Computed values

PtSn₂S₃Se₃ in P3m1, No. 156, P = 3 GPa
functional: r2SCAN+D3(BJ)
theoretical direct gap E_g,dir: 1.440 eV

ZnHg2S2Se in C2
functional: LDA
theoretical direct gap E_g,dir: 0.899 eV

Cd4Zn2S3Te3 in Cm, -1% biaxial strain in the (001) plane
functional: GW (G0W0 from r2SCAN)
theoretical direct gap E_g,dir: 1.131 eV

AuAgLa₂O₄ in P1̄, No. 2, uniaxial [010] strain of +2%
functional: HSE06
theoretical direct gap E_g,dir: 3.061 eV
ΔE vs. the undeformed cell: 1.706 meV/atom
uniaxial stress σ (positive in tension): 1.586 GPa

double perovskite MoMgBa₂O₆
functional: HSE06
theoretical direct gap E_g,dir: 3.618 eV
median energy of optical transitions: 9.846 eV
lab value: band gap = 2.7 eV (powder, diffuse reflectance)

C₂H₄N₂NiSe₄ in P2₁/c, No. 14
functional: HISS
theoretical direct gap E_g,dir: 3.210 eV
directionally averaged hole effective mass (harmonic mean): 1.635 m_e

GaYO₃ in Pm3̄m, No. 221
functional: mBEEF
theoretical direct gap E_g,dir: 4.132 eV

C₃H₈ClNO₄ in P2₁/c, No. 14
functional: r2SCAN+D3(BJ)-ATM
theoretical direct gap E_g,dir: 6.987 eV